DFT results

In the lab, Sr2MnGe2O7 (P-421m) shows an ordered moment of 3.99 μB (for Mn, 2.5 K, neutron powder diffraction). r2SCAN+U gives melilite-type Sr2MnGe2O7 a maximum local moment m_max of 4.04 μB, a magnetisation μ0M of 0.00 T and an energy of the lowest non-ferromagnetic order relative to the ferromagnetic state of -2 meV per magnetic atom.
DFT-PBE gives CrSeCl (I41md) a maximum local moment m_max of 2.87 μB, a magnetisation μ0M of 0.52 T and an energy of the lowest non-ferromagnetic order relative to the ferromagnetic state of 36 meV per magnetic atom.
DFT-r2SCAN predicts that CrFeGe2 (P21) has a maximum local moment m_max of 2.33 μB, a magnetisation μ0M of 0.87 T, an abs(P(EF)) of 68 % and an energy of the lowest non-ferromagnetic order relative to the ferromagnetic state of 12 meV per magnetic atom.
In experiments on GdNi5 (P6/mmm), the saturation moment per atom is 1.128 μB (polycrystal, 4.2 K, magnetization saturated at 9 T). DFT-r2SCAN predicts that GdNi5 (P6/mmm, hexagonal) has a maximum local moment m_max of 7.09 μB, a magnetisation μ0M of 0.76 T, an abs(P(EF)) of 56 % and an energy of the lowest non-ferromagnetic order relative to the ferromagnetic state of -18.3 meV per magnetic atom.
r2SCAN+U gives NiTeO3·H2O (Pmn2_1, orthorhombic) a maximum local moment m_max of 1.71 μB, a magnetisation μ0M of 0.00 T and an energy of the lowest non-ferromagnetic order relative to the ferromagnetic state of -10 meV per magnetic atom.
DFT-r2SCAN predicts that TiFeCo2P2 (I-42d) has a maximum local moment m_max of 3.06 μB, a magnetisation μ0M of 0.60 T, an abs(P(EF)) of 100 % and an energy of the lowest non-ferromagnetic order relative to the ferromagnetic state of 111 meV per magnetic atom.
DFT-PBE gives LaGdFeGe2 (C2/m, monoclinic) a maximum local moment m_max of 7.11 μB, a magnetisation μ0M of 0.00 T, an abs(P(EF)) of 0.0 % and an energy of the lowest non-ferromagnetic order relative to the ferromagnetic state of -57.3 meV per magnetic atom.
DFT-r2SCAN predicts that FeGe2S5 (C222_1, orthorhombic) has a maximum local moment m_max of 3.18 μB, a magnetisation μ0M of 0.00 T and an energy of the lowest non-ferromagnetic order relative to the ferromagnetic state of -178 meV per magnetic atom.
DFT-r2SCAN gives FeOCl·2H2O (P1, triclinic) a maximum local moment m_max of 3.56 μB, a magnetisation μ0M of 0.00 T and an energy of the lowest non-ferromagnetic order relative to the ferromagnetic state of -296 meV per magnetic atom.
When UPS (P4/nmm) is measured, the saturation moment per atom is 0.3433 μB (single crystal, 20 K, vibrating-sample magnetometry). When UPS (ZrSiS type, P4/nmm) is measured, the ordered moment is 1.6 μB (for U). DFT-PBE gives UPS (I4mm, tetragonal) a maximum local moment m_max of 1.93 μB, a magnetisation μ0M of 0.46 T, an abs(P(EF)) of 78 % and an energy of the lowest non-ferromagnetic order relative to the ferromagnetic state of 1 meV per magnetic atom.
HSEsol predicts that NaAgSnSe2 (P-3m1, trigonal) has a maximum local moment m_max of 0.15 μB and a magnetisation μ0M of 0.02 T.
DFT-r2SCAN predicts that Mn2Co3As (P-3m1, trigonal) has a maximum local moment m_max of 3.29 μB, a magnetisation μ0M of 1.66 T, an abs(P(EF)) of 100 % and an energy of the lowest non-ferromagnetic order relative to the ferromagnetic state of 90 meV per magnetic atom.
DFT-r2SCAN gives AgP2O6 (P2_1/c, monoclinic) a maximum local moment m_max of 0.53 μB, a magnetisation μ0M of 0.09 T and an energy of the lowest non-ferromagnetic order relative to the ferromagnetic state of 0.0 meV per magnetic atom.
DFT-r2SCAN predicts that Co2NiP (I-4, tetragonal) has a maximum local moment m_max of 1.83 μB, a magnetisation μ0M of 0.75 T, an abs(P(EF)) of 27 % and an energy of the lowest non-ferromagnetic order relative to the ferromagnetic state of 24 meV per magnetic atom.
In the lab, CrN (Fm-3m) shows an ordered moment of 2.4 μB (for Cr, in the orthorhombic phase below the Néel point, by neutron diffraction). DFT-r2SCAN predicts that rocksalt CrN has a maximum local moment m_max of 2.33 μB, a magnetisation μ0M of 0.00 T and an energy of the lowest non-ferromagnetic order relative to the ferromagnetic state of -249.2 meV per magnetic atom.
r2SCAN+U predicts that Li5Fe4MoO10 (C2/m, monoclinic) has a maximum local moment m_max of 3.98 μB, a magnetisation μ0M of 1.08 T and an energy of the lowest non-ferromagnetic order relative to the ferromagnetic state of -68 meV per magnetic atom.
r2SCAN+U+rVV10 predicts that FeNbI6 (P1, triclinic) (remark: the magnetic order is undecided) has a maximum local moment m_max of 3.59 μB, a magnetisation μ0M of 0.00 T and an energy of the lowest non-ferromagnetic order relative to the ferromagnetic state of -6 meV per magnetic atom.
Experimentally, KFeO2 (Pbca) has an ordered moment of 3.91 μB (for Fe). BEEF-vdW gives KFeO2 (Ima2) a maximum local moment m_max of 3.30 μB, a magnetisation μ0M of 0.00 T and an energy of the lowest non-ferromagnetic order relative to the ferromagnetic state of -563 meV per magnetic atom.
DFT-r2SCAN gives YbIrSb (Pnma, orthorhombic) a maximum local moment m_max of 0.28 μB, a magnetisation μ0M of 0.05 T, an abs(P(EF)) of 64 % and an energy of the lowest non-ferromagnetic order relative to the ferromagnetic state of 0.0 meV per magnetic atom.
r2SCAN+rVV10 predicts that GeReF8 (P4/mmm, tetragonal) has a maximum local moment m_max of 1.29 μB, a magnetisation μ0M of 0.00 T and an energy of the lowest non-ferromagnetic order relative to the ferromagnetic state of -219 meV per magnetic atom.
DFT-r2SCAN gives SrFe2Ge2 (C2/m, monoclinic) a maximum local moment m_max of 2.77 μB, a magnetisation μ0M of 0.00 T, an abs(P(EF)) of 0.0 % and an energy of the lowest non-ferromagnetic order relative to the ferromagnetic state of -56 meV per magnetic atom.
Experimentally, LaCoO3 (phase not stated) has a saturation moment per atom of 0.14 μB (film, 10 K, epitaxially strained on LSAT(111)). DFT-r2SCAN gives LaCoO3 (Pnma, orthorhombic) a maximum local moment m_max of 2.80 μB, a magnetisation μ0M of 0.41 T and an energy of the lowest non-ferromagnetic order relative to the ferromagnetic state of 21 meV per magnetic atom.
Experimentally, MnSO4 (Cmcm) has an ordered moment of 4.8 μB (for Mn, 4.2 K, neutron powder diffraction). r2SCAN+U predicts that MnSO4 (Cmcm, orthorhombic) has a maximum local moment m_max of 4.25 μB, a magnetisation μ0M of 0.00 T and an energy of the lowest non-ferromagnetic order relative to the ferromagnetic state of -4 meV per magnetic atom.
DFT-r2SCAN gives U5P2S3 (R-3m, rhombohedral) (remark: the magnetic order is undecided) a maximum local moment m_max of 2.25 μB, an abs(P(EF)) of 30 % and an energy of the lowest non-ferromagnetic order relative to the ferromagnetic state of 9 meV per magnetic atom.